Compound	Space group	Case	Functional	Remark	Result	experiment
cubic xenon	Fm-3m	at p = 8 GPa	HSE06+D3	-	calculated energy gap 6.89 eV	Xe (solid, Fm-3m) at ambient pressure: band gap = 9.28 eV (exciton absorption spectrum)
monoclinic Sr2RuCoO6	C2/m	-	PBEsol+SOC	-	density of states N(E) averaged over approximately E_F ± 0.2 eV 0.968 states/eV per atom	-
monoclinic Hf3TiRh4Si4	Pm	-	PBEsol	-	density of states N(E) averaged over approximately E_F ± 0.4 eV 0.642 states/eV per atom	-
tetragonal Rb2CaBr2I2	I4/mmm	-	PBEsol	-	bulk elastic modulus 15 GPa	-
Sc2TiN3	Cmmm	-	MACE-MPA-0 (machine-learned potential)	-	E_f -1.90 eV per atom	-
tetragonal NbCu2Al	P4/mmm	-	r2SCAN	-	bulk elastic modulus 159 GPa	-
monoclinic Ta2Ge3	C2/m	-	r2SCAN	-	lattice parameter along the a axis 9.274 angstrom; b-axis length 3.625 angstrom; c 6.537 angstrom; theoretical density 11.68 g/cm3; nearest-neighbor distance averaged over all atoms 2.658 angstrom; conventional unit cell angle β 131.4 °	-
trigonal BaSnCu2P2	P-3m1	-	HSE06	doubtful: it includes the strain energy of another functional's geometry	E_f -0.38 eV per atom	-
tetragonal LiLa2AuO2Se2	P-4m2	-	MACE-MPA-0+D3(BJ) (machine-learned potential)	-	V/N 18.5 Å3/atom	-
BaTiO3	Amm2	+5.4% shear strain between [001] and [010]	PBEsol	-	conduction-band effective mass 0.59 m₀	BaTiO3 (P4mm): electron mass = 6.5 m_e (n-type)
tetragonal NbMoCr2N2	P4mm	-1% equibiaxial strain in (001)	PBEsol	-	V/N 10.5 Å3/atom	-
tetragonal CaWMnP2	I-4m2	ε_[100] = -2%, uniaxial	MVS	-	density of states N(E) averaged over approximately E_F ± 0.2 eV 0.489 states/eV per atom; spin polarisation of the electronic states near the Fermi level -14.05 %; maximum local spin moment 3.156 Bohr magnetons	-
hexagonal YCu3B2	P6/mmm	-	v2-sregTM	-	density of states N(E) averaged over approximately E_F ± 0.2 eV 0.526 states/eV per atom	-
tetragonal LaLuAl2O6	P4/mmm	-	vdW-DF2	-	V/N 11.0 Å3/atom	-
hexagonal SrCoSb	P63/mmc	-	rVV10	doubtful: it includes the strain energy of another functional's geometry	E_f -0.33 eV per atom	-
trigonal Ca2Ni3CuSiGe	P3m1	-	MACE-MPA-0 (machine-learned potential)	-	V/N 17.8 Å3/atom	-
hexagonal Li5Si	P-62m	-	SCAN	-	density of states N(E) averaged over approximately E_F ± 0.2 eV 0.286 states/eV per atom	-
rhombohedral yttrium orthoferrite	R-3c	-	rSCAN	doubtful: it includes the strain energy of another functional's geometry	E_f -2.72 eV per atom	-
TiSe2	R-3m	at 2 GPa	HSE06+D3(BJ)	-	density of states N(E) averaged over approximately E_F ± 0.2 eV 0.153 states/eV per atom; average electron speed at the Fermi level 4.714 10⁵ m/s	-
orthorhombic AlMoIrRh	Pmmm	-	LDA	-	E_f -0.29 eV per atom	-
Sc2In3Al2N7	I4mm	-	r2SCAN	-	theoretical density 6.181 g/cm3; nearest-neighbor distance averaged over all atoms 2.149 angstrom; lattice parameter along the a axis 3.175 angstrom; c 31.25 angstrom; average nearest-neighbor distance at the 6-coordinate Al site 2.204 angstrom	-
monoclinic Cu2HfSSe2	C2/m	-	WC	-	E_f -0.80 eV per atom	-
hexagonal TlRbLa2O4	P-6m2	-	PBEsol	-	bulk elastic modulus 75 GPa	-
tetragonal Ir8Ni	I4/mmm	at p = 15 GPa	GFN1-xTB (tight binding)	-	V/N 14.1 Å3/atom	-
monoclinic ordered RbTe0.75Se0.25	Pm	+3% biaxial (001) strain at constant perpendicular cell length	PET-OMAD-S+D3(BJ) (machine-learned potential)	-	strain energy 8.623 meV atom⁻¹; mean in-plane stress σ_∥ (positive = tensile) 1.250 GPa	-
Gd2S3-type yttria	Pnma	ε_[010] = -3%, uniaxial	PET-OMat-S (machine-learned potential)	-	V/N 12.8 Å3/atom	unstrained Y2O3 (Ia-3): volume = 14.90 Å³/atom (295 K, diffraction)
HfSn3SSe7	P3m1	-	SevenNet-l3i5+D3(BJ) (machine-learned potential)	-	elastic constant C44 9.52 GPa; Hill-averaged Poisson ratio 0.273	-
tetragonal ScPb2TaO6	P4/mmm	at p = 16 GPa	revTPSS	doubtful	orientationally averaged effective hole mass (harmonic average) 0.422 m₀	-
orthorhombic TiMoGe	Pnma	+2% [010] uniaxial strain, lateral dimensions fixed	r2SCAN	-	calculated energy gap 0.00 eV	-
rhombohedral Pb2Hf7O16	R-3	+5.4% shear, axes [1-100] and [0001]	HSE06	-	nearest-neighbor distance averaged over all atoms 2.099 angstrom; minimum first-shell distance around O 2.015 angstrom; longest O–X distance (X = first-shell neighbor) 2.771 angstrom	-
tetragonal TaCoGe2	P4/nmm	-	HSE06	-	calculated energy gap 0.00 eV	-
trigonal CsGeO6Cl	P312	ε_[11-20] = -0.8%, uniaxial	PBEsol	-	calculated direct band gap 2.005 eV	-